Q: What does HSE give for Cs2Mg3H8 (C2/m)?
A: The computed bandgap energy is 3.75 eV.

Task: estimate the r²SCAN result for Sr2AsN3 (Cmc2_1, orthorhombic) (no spin).
Answer: computed bandgap energy 2.42 eV

Task: estimate the r²SCAN+rVV10 result for RuPoBr6 (P2/c, monoclinic).
Answer: computed bandgap energy 0.00 eV

Q: What does r²SCAN give for KV2NSe2 (P4/mmm, tetragonal)?
A: The computed bandgap energy is 0.00 eV.

Task: estimate the r²SCAN+rVV10 result for NiHfTe4 (P6_3/mmc, hexagonal).
Answer: computed bandgap energy 0.00 eV

Q: What does r²SCAN+rVV10 give for ZnInTe (Pc, monoclinic)?
A: The computed bandgap energy is 0.00 eV.

Task: estimate the r²SCAN result for VMo2Cr (R-3m, rhombohedral).
Answer: computed bandgap energy 0.00 eV

Q: What does r²SCAN give for LaY2GaO6 (Pmmm, orthorhombic)?
A: The computed bandgap energy is 2.46 eV.

Task: estimate the r²SCAN+rVV10 result for Cs2KMg3P3 (P4/nmm, tetragonal).
Answer: computed bandgap energy 1.58 eV

Task: estimate the HSE result for LaTi6O12 (C2/m, monoclinic).
Answer: computed bandgap energy 1.30 eV

Q: What does HSE give for LiSi2N3 (Cc, monoclinic)?
A: The computed bandgap energy is 5.94 eV.
When LiSi2N3 (Cmc21) is measured, the optical gap is 6.4 eV (the energy of exciton creation, at an unstated temperature, by diffuse reflectance).

Q: What does r²SCAN give for V3MnO (P4/mmm, tetragonal)?
A: The computed bandgap energy is 0.00 eV.

Task: estimate the r²SCAN result for Be6SiC4 (P-4m2, tetragonal).
Answer: computed bandgap energy 0.94 eV

Q: What does HSE give for DyFeO3 (R3c) (remark: 4f levels left out)?
A: The computed bandgap energy is 3.97 eV.
As measured, DyFeO3 (Pnma) has a band gap of 2.1 eV (nanostructure).

Q: What does HSE give for Pb3Sn2GeTe6 (P-3m1, trigonal) (remark: without spin-orbit coupling)?
A: The computed bandgap energy is 0.62 eV.

Task: estimate the r²SCAN+rVV10 result for FeScGeSe5 (P-1, triclinic).
Answer: computed bandgap energy 0.76 eV

Q: What does r²SCAN give for Cu4PdAl5O10 (R-3m, rhombohedral)?
A: The computed bandgap energy is 0.00 eV.

Task: estimate the r²SCAN result for Fe6Zn (R-3m, rhombohedral).
Answer: computed bandgap energy 0.00 eV

Q: What does r²SCAN give for Fe3GaSn2 (P6/mmm)?
A: The computed bandgap energy is 0.00 eV.

Task: estimate the r²SCAN+rVV10 result for MnSb2Se5 (P3, trigonal).
Answer: computed bandgap energy 0.00 eV

Q: What does r²SCAN give for RhGe4 (P3_121, trigonal)?
A: The computed bandgap energy is 0.00 eV.
In the lab, it shows a band gap of 0 eV (hexagonal, a metal, no gap).

Q: What does r²SCAN+rVV10 give for Ga2SiTe5 (P21)?
A: The computed bandgap energy is 0.69 eV.

Q: What does GW (G0W0 from r²SCAN) give for Al(OH)F2 (I4_1/amd, tetragonal)?
A: The computed bandgap energy is 10.40 eV.

Q: What does r²SCAN+U give for cobalt pyroarsenate (Co2As2O7) (Cc, monoclinic)?
A: The computed bandgap energy is 2.69 eV.

Q: What does r²SCAN give for Ca2C2Te (C2/m, monoclinic)?
A: The computed bandgap energy is 1.13 eV.

Q: What does r²SCAN give for TaBe2C2 (P-3m1, trigonal)?
A: The computed bandgap energy is 0.00 eV.

Q: What does r²SCAN+U give for InVO3 (P6_3mc, hexagonal)?
A: The computed bandgap energy is 0.19 eV.

Task: estimate the r²SCAN result for Nb2V5Cu3 (P3m1, trigonal).
Answer: computed bandgap energy 0.00 eV

Task: estimate the DD-RSH-CAM result for AlPO4 (I-4).
Answer: computed bandgap energy 9.14 eV
When AlPO4 (phase not stated) is measured, the optical gap is 8.1 eV.

Q: What does HSE give for Pb5HfO8 (P2/m)?
A: The computed bandgap energy is 2.56 eV.

Task: estimate the r²SCAN result for SrCuS2O6 (P-1, triclinic).
Answer: computed bandgap energy 0.00 eV

Q: What does r²SCAN give for Ti2In2N (R-3m, rhombohedral)?
A: The computed bandgap energy is 0.00 eV.